DFT results

YAuO2 (space group No. 166) | SCAN+rVV10 | volume: 16 Å³ per atom
ordered In0.5Ga0.5N (space group No. 160), under 16 GPa | GFN1-xTB (tight binding) | volume: 13 Å³ per atom
Ag2B2TeS2Se (space group No. 5) | r2SCAN | volume: 19 Å³ per atom
NbVO5 (space group No. 129), under 9 GPa | HSE06 | volume: 12 Å³ per atom
Sn4SSe2Te (space group No. 12) | PBEsol | volume: 27 Å³ per atom
Co3Ni5 (space group No. 10) | r2SCAN | volume: 11 Å³ per atom
Zn6ZrO8 (space group Fm-3m) | PBEsol | volume: 11 Å³ per atom
CaLiSb (space group No. 139) | PET-OMAD-S (machine-learned potential) | volume: 25 Å³ per atom
Sc2N (space group No. 186), +2.4% (11-20) biaxial strain | PBEsol | volume: 16 Å³ per atom
Hf2Sn (space group I4/mcm) | PET-OMat-S (machine-learned potential) | volume: 22 Å³ per atom
In2GaP3 (space group No. 146) | PET-OMat-S (machine-learned potential) | volume: 25 Å³ per atom
HfZr2N3 (space group P-6m2) | PET-MAD-S 1.6 (machine-learned potential) | volume: 12 Å³ per atom
Zr3CuAu2Ga3Sn3 (space group No. 2), -2% (010) biaxial strain | PET-MAD-S 1.6 (machine-learned potential) | volume: 18 Å³ per atom
V2NiSi2 (space group No. 71) | HISS | volume: 12 Å³ per atom
CdI2-type hafnium diselenide | PET-OMAD-S+D3(BJ) (machine-learned potential) | volume: 23 Å³ per atom
BaCaSn2Te4 (space group No. 10) | r²SCAN+SOC | volume: 36 Å³ per atom
Pd5ZnSe (space group P4/mmm) | LDA | volume: 15 Å³ per atom
Hf2GaSb3 (space group No. 115) | PET-OMat-S (machine-learned potential) | volume: 22 Å³ per atom
RbYS2 (space group No. 166) | PET-OMAD-S (machine-learned potential) | volume: 26 Å³ per atom [measured: volume 26.95 Å³/atom (302 K, diffraction)]
CaZn4Se5 (space group I-4m2) | PET-MAD-S 1.6 (machine-learned potential) | volume: 25 Å³ per atom
InGa3Al2Sb6 (space group No. 8) | PBEsol | volume: 30 Å³ per atom
Ti2CuAg3 (space group No. 187), +1.5% (11-20) biaxial strain | r2SCAN | volume: 16 Å³ per atom
LiIn2BiS2 (space group No. 119) | GAM | volume: 30 Å³ per atom
ZrTaMo2Ge2 (space group No. 99) | r2SCAN | volume: 17 Å³ per atom
Fr2MnCdBrCl5 (space group Cm) | HSE06 | volume: 33 Å³ per atom
Li2ScTlS2Se2 (space group No. 1) | PBEsol | volume: 24 Å³ per atom
Ni2CuAgC8N8 (space group No. 38) | rVV10 (remark: doubtful) | volume: 16 Å³ per atom
HfTiPt2W2 (space group No. 44) | HSE06 | volume: 17 Å³ per atom
ZnGa2ZrN4 (space group No. 82) | r2SCAN | volume: 12 Å³ per atom
TiMoGe (space group No. 129) | HSE06 | volume: 15 Å³ per atom
MnAgZnIn (space group P4mm) | PBEsol (remark: doubtful: it relaxed to a cell whose proportions differ from the given one's by over 8%) | volume: 16 Å³ per atom
Mg2AgAlS4 (space group No. 121) | r2SCAN | volume: 22 Å³ per atom